We ran PBE+D3 on a neutral Mg vacancy in MgZnSiO4 [Imma] (28-atom cell, from the pure elements) (remark: doubtful: it includes the strain energy of another functional's geometry) and found that its formation energy is 8.4 eV.

When indium [No. 229] is calculated with PET-OMat-S (machine-learned potential), the V/N is 28 Å3/atom. Experiment gives In (I4/mmm) a volume of 26.14 Å³/atom (diffraction).